Computed values

formula & symmetry & case & expt. & method & remark & average volume per atom [Å3/atom] \\
\hline
MoSiC2 & P63mc & +1% uniaxial strain along [0001] & - & PBEsol & - & 11.5 \\
KLaF$_{4}$ (potassium lanthanum fluoride) & P$\bar{6}$m2, #187 & - & - & SevenNet-0 (machine-learned potential) & - & 14.5 \\
cubic perovskite PTO & - & starting symmetry: Pmmm & PbTiO3 (P4mm): volume 12.67 Å³/atom (158 K, diffraction) & MACE-MPA-0 (machine-learned potential) & - & 12.6 \\
wurtzite indium(III) antimonide & P6$_{3}$mc, #186 & - & InSb (F-43m): volume 34.12 Å³/atom (diffraction) & PBEsol+D3(BJ) & - & 33.2 \\
WSSe & P-6m2 & - & - & r²SCAN+D3(BJ)-ATM & - & 19.5 \\
LaNbO$_{4}$ (lanthanum niobate) & P$\bar{4}$m2, #115 & - & LaNbO4 (C2/c): volume 13.95 Å³/atom (diffraction) & PET-OMat-S+D3(BJ) (machine-learned potential) & - & 12.6 \\
wurtzite AlSb & P63mc & - & AlSb (F-43m): volume 28.86 Å³/atom (diffraction) & PBEsol & doubtful & 29.3 \\
Mo1 Se4 W1 & P$\bar{3}$m1, #164 & ε_[11$\bar{2}$0] = +1.2%, uniaxial & - & PBE+D3(BJ) & - & 20.0 \\
C2 Si1 Ta1 & P3m1, #156 & - & - & PBEsol & - & 12.2 \\
Ge5 Sn7 & P3m1, #156 & - & - & GFN1-xTB (tight binding) & - & 29.5 \\
NbN & I41md & - & NbN (Fm-3m): volume 10.47 Å³/atom (diffraction) & MACE-MPA-0+D3(BJ) (machine-learned potential) & - & 10.8 \\
Bi1 Li1 O6 Ti2 & P4/mmm, #123 & - & - & r2SCAN & - & 11.5 \\